compound & space group & case & method & remark & result & lab value \\
\hline
BaNi2Si & P63/mmc & - & HSE06 hybrid DFT & - & formation energy -0.4 eV atom⁻¹ & - \\
HfTeHI & R3m & +4.5% shear strain between [1-100] and [0001] & r²SCAN+D3(BJ) & - & hole effective mass m$_h$* harmonically averaged over directions 0.592 m0; E$_{strain}$ 1.645 meV per atom; τ 0.549 GPa & - \\
Au5Cu4Bi & P3m1 & - & PET-OMAD-S (machine-learned potential) & - & volume per atom 17 Å³ per atom & - \\
monoclinic Ba$_4$Sn$_2$Sb$_5$ & P2/m, no. 10 & on the lattice of Ba4Sn2Bi5 & HSE06 hybrid DFT & - & computed VBM–CBM gap 0.0 eV & - \\
rhombohedral Y$_2$ScAlO$_6$ & R$\bar{3}$, no. 148 & - & GW (G₀W₀@HSE06) & - & computed E$_g$ (direct) 6.844 eV; median energy of optical excitations 11.20 eV & - \\
tetragonal Cs$_3$Ag$_2$I & P4/mmm, no. 123 & - & vdW-DF2 & - & formation energy -0.8 eV atom⁻¹ & - \\
cubic KBaSb & F$\bar{4}$3m, no. 216 & - & DFT-LDA & - & Hill-averaged shear modulus G$_H$ 10.11 GPa; polycrystalline Young's modulus (Hill) 26.48 GPa; c$_{11}$ 38.99 GPa; c$_{12}$ 15.20 GPa; c$_{44}$ 9.07 GPa & - \\
ZnCrSi4O10 & P4/ncc & - & PBEsol+DMFT & - & largest lasting magnetic moment of any d shell in the paramagnetic regime 3.917 Bohr magnetons; highest instantaneous on-site magnetic moment of the d electrons 3.969 Bohr magnetons & - \\
rhombohedral BaIrCu$_2$ & R$\bar{3}$m, no. 166 & on the lattice of BaNiCu2 & r²SCAN+rVV10 & - & DOS near E$_F$ (about ±0.2 eV) 0.536 states/eV per atom; ⟨v$_F$⟩ 4.128 10⁵ m/s & - \\
Bi2InGaC2O2 & P3m1 & - & DFT (PBEsol) & without LO-TO splitting & highest Γ-point phonon frequency 576 cm^-1 & - \\
ZrIrCo4 & F-43m & +1.5% uniaxial strain along [001], other dimensions held & r2SCAN meta-GGA & - & computed VBM–CBM gap 0.0 eV & - \\
monoclinic indium digermanate & - & -1.2% biaxial strain in the (100) plane & r2SCAN meta-GGA & - & volume per atom 13 Å³ per atom & unstrained In2Ge2O7 (C2/m): volume 12.73 Å³/atom (300 K, diffraction) \\
NiAs-type barium monoxide & - & -1.6% biaxial strain in the (11-20) plane & TASK & - & computed VBM–CBM gap 3.9 eV & unstrained BaO (Fm-3m): band gap 4.2 eV (single crystal) \\
tetragonal GaBP$_2$ & P$\bar{4}$m2, no. 115 & - & PBEsol+D3(BJ) & - & volume per atom 15 Å³ per atom & - \\
ZnTe & P-3m1 & - & r²SCAN+D3(BJ) & - & electron effective mass m* 0.17 m0 & ZnTe (cubic, F-43m): electron mass 0.122 m_e \\
tetragonal TiNb$_4$ & I4/m, no. 87 & at 1.5 GPa & r2SCAN meta-GGA & - & volume per atom 18 Å³ per atom & - \\
monoclinic Hf$_2$Sn$_3$Te$_{10}$ & C2/m, no. 12 & - & r²SCAN+D3(BJ) & - & DOS near E$_F$ (about ±0.4 eV) 0.398 states/eV per atom & - \\
MnRu & Imma & on the lattice of VRu & r2SCAN meta-GGA & - & DOS near E$_F$ (about ±0.2 eV) 0.716 states/eV per atom; ⟨v$_F$⟩ 3.643 10⁵ m/s; near-E$_F$ spin polarization 15.70 %; maximum site-projected spin moment 3.553 Bohr magnetons & - \\
Ca2Ta2O7 & Fd-3m & +1% biaxial strain in the (001) plane & HSE06 hybrid DFT & - & computed E$_g$ (direct) 3.730 eV; hole effective mass m$_h$* harmonically averaged over directions 1.755 m0; E$_{strain}$ 2.338 meV per atom; average in-plane stress (tensile positive) 3.142 GPa & - \\
tetragonal Mn$_2$AlIn & P4/mmm, no. 123 & - & PET-OMat-S (machine-learned potential) & - & c$_{11}$ 167.2 GPa; c$_{12}$ 7.48 GPa; c$_{13}$ 84.64 GPa; c$_{33}$ 115.6 GPa; c$_{44}$ 69.82 GPa & - \\
rhombohedral hexalithium uranate & R$\bar{3}$m, no. 166 & +3% uniaxial strain along [1-100] & DFT (PBEsol) & - & E$_{strain}$ 3.255 meV per atom; σ (uniaxial, tension positive) 3.152 GPa & - \\
HfSTe & F-43m & - & vdW-DF-cx & - & volume per atom 27 Å³ per atom & - \\
triclinic MgCdTe$_2$ & P1, no. 1 & Cm order with 58% unlike pairs & SevenNet-0+D3(BJ) (machine-learned potential) & - & volume per atom 34 Å³ per atom & - \\
Na$_2$BrI & - & sheet & r2SCAN meta-GGA & doubtful & E$_{vac}$ − E$_{VBM}$ 6.4 eV & - \\